Computed values

Q: What does revPBE give for cubic LiH (space group No. 225)?
A: The theoretical minimum direct band gap is 3.121 eV.

Experimentally, undoped La2O3 (P-3m1) has a band gap of 5.5 eV (optical edge).
Task: estimate the PBE0@PBE result for N at the O position (6-fold site) in trigonal La₂O₃ (space group No. 164) (doped at 1 in 18, biaxially strained by -1% in the (0001) plane) (remark: doubtful).
Answer: theoretical largest energy gap near the Fermi level 2.591 eV